First-principles data

GLLB-SC predicts that monoclinic ordered Hf$_{0.25}$Zr$_{0.25}$Ti$_{0.5}$O$_2$ (Pm) (+2% uniaxial deformation along [001]) has a calculated band gap of 5.99 eV.

In experiments on unstrained SiO2 (P41212), the highest zone-centre phonon is 1196 cm⁻¹ (powder, infrared spectroscopy). GGA-PBE gives alpha-cristobalite silicon(IV) oxide (-1.5% uniaxial deformation along [001]) (remark: without LO-TO splitting) a highest zone-center phonon of 1167 cm⁻¹.

PET-OMAD-S (machine-learned potential) predicts that monoclinic PtAg$_2$Cu$_3$ (Cm) has a volume of 13.9 Å³ per atom.

Measurements on unstrained LaCrGe3 (hexagonal, P63/mmc) find a saturation moment per atom of 0.25 μB. PW91 predicts that hexagonal LaCrGe$_3$ (P6$_3$/mmc) (-1% (0001) biaxial strain) has a magnetic moment of 0.27 μB per atom.

GGA-PBE predicts that trigonal strontium cerium oxide (P3m1) ((0001) plane strained biaxially by -4.5%, remaining dimensions unchanged) has an energy relative to the unstrained cell of 67.56 meV/atom and a mean in-plane stress, positive in tension of -16.58 GPa.

In experiments on VC (Fm-3m), the density is 5.77 g/cm³ (specific gravity) and a = 4.165 Å (B1). DFT-LDA predicts that rock-salt VC (Fm-3m) has a density of 6.098 g/cm³, a mean distance to the nearest neighbour of 2.047 Å, a lattice constant a of 4.093 Å and a mean distance from the V site to its 6 nearest neighbours of 2.047 Å.

MACE-MPA-0 (machine-learned potential) predicts that monoclinic TaNbSe$_5$ (Pm) has a formation energy of -0.44 eV per atom.

HSE06@PBE gives an isolated sheet of ordered WS$_{1.5}$Se$_{0.5}$ a calculated band gap of 2.36 eV.